Experimentally, Cd (P63/mmc) has a volume of 21.59 Å³/atom (diffraction). r²SCAN gives hcp Cd (space group P63/mmc) a volume per atom of 22 Å³/atom.